First-principles data

Within DFT-r2SCAN, A-type lutetia (P3̄m1) is found to have an atomic volume of 12.3 Å³/atom. Measurements on Lu2O3 (I213) find a volume of 14.02 Å³/atom (diffraction).

wurtzite InAs (P63mc) was studied in DFT-PBEsol, where its atomic volume equals 28.2 Å³/atom. In the lab, InAs (F-43m) shows a volume of 27.79 Å³/atom (diffraction).

Fe6 Ga1 Sb1 (P6̄m2) (spins alternating (0001) planes) was studied in DFT-PBE, where its atomic volume equals 12.9 Å³/atom.

In1 N6 Sc5 (Cmmm) (-3% biaxial strain in the (001) plane) was studied in MACE-MPA-0 (machine-learned potential), where its atomic volume equals 11.2 Å³/atom.

Mo1 Nb1 O8 Ti2 (C2/m) (at 8 GPa) was studied in r2SCAN+rVV10 (remark: doubtful), where its atomic volume equals 10.7 Å³/atom.

Within DFT-PBEsol, N6 Nb4 Ta1 Zr1 (C2/m) is found to have an atomic volume of 10.7 Å³/atom.

In3 Pt2 (P3̄m1) was studied in DFT-PBE, where its atomic volume equals 20.8 Å³/atom.

As1 In3 P1 Sb1 (Imm2) (-0.75% biaxial strain in the (100) plane) was studied in PET-MAD-S 1.6 (machine-learned potential), where its atomic volume equals 29.2 Å³/atom.